Calculated properties

Al4P2BiAs in I-4 / WC / average volume per atom 23.8 A^3/atom
ordered Zr0.5Ti0.5Si0.5Ge0.5Te in Pmm2 / LDA / average volume per atom 19.8 A^3/atom
CoCuCrS4 in P222 / r2SCAN+rVV10 (remark: doubtful) / average volume per atom 19.8 A^3/atom
AgCu3Au4Sn4 in C2/m / PBEsol / average volume per atom 18.3 A^3/atom
RuCo2NiRh2Al6 in Pmm2 / MACE-MPA-0 (machine-learned potential) / average volume per atom 12.7 A^3/atom
K3BiO4 in P-1 / PET-OMat-S (machine-learned potential) / average volume per atom 20.0 A^3/atom; vs measured: volume = 18.71 Å³/atom (diffraction)
LaScCu4 in P6/mmm / BEEF-vdW / average volume per atom 18.7 A^3/atom
Nb2RhAl3 in P63/mmc / PBEsol / average volume per atom 15.2 A^3/atom
CaMnRuSi2 in I-4m2 / r²SCAN / average volume per atom 16.7 A^3/atom
BaPdSb2 in Cmcm / PBEsol / average volume per atom 27.4 A^3/atom
PtFe in Pmma / PBEsol / average volume per atom 13.4 A^3/atom; vs measured: PtFe (P4/mmm): volume = 13.80 Å³/atom (diffraction)
Pd3NiSi2Ge2 in Pm / PET-OMat-S (machine-learned potential) / average volume per atom 15.1 A^3/atom
Ag4Au4Sn in Imm2 / MS-B86bl / average volume per atom 17.7 A^3/atom
Ca3Pd2Ag in P4/mmm / PET-OMat-S (machine-learned potential) / average volume per atom 23.4 A^3/atom
Pt3Ni in Pmmm / r²SCAN / average volume per atom 14.3 A^3/atom
gold / EAM (force field) / average volume per atom 17.9 A^3/atom; vs measured: volume = 16.96 Å³/atom (diffraction)
CsZnInP2 in C2/m / PET-OMat-S (machine-learned potential) / average volume per atom 29.2 A^3/atom
PbF3 in Fm-3m / r²SCAN / average volume per atom 22.8 A^3/atom
NaCl-type stannous telluride / SevenNet-l3i5 (machine-learned potential) / average volume per atom 33.0 A^3/atom; vs measured: volume = 31.11 Å³/atom (diffraction)
Nb4Co3IrPb4 in P-43m / HISS / average volume per atom 18.3 A^3/atom
Y6P2As3Sb in C2/m / HSE06 / average volume per atom 24.8 A^3/atom
V3PtN in C2/m / PET-OMAD-S (machine-learned potential) / average volume per atom 11.7 A^3/atom
InGaF6 in R-3 / r²SCAN / average volume per atom 13.0 A^3/atom
CsTlSe2 in I4/mcm / PET-MAD-S 1.6 (machine-learned potential) / average volume per atom 34.8 A^3/atom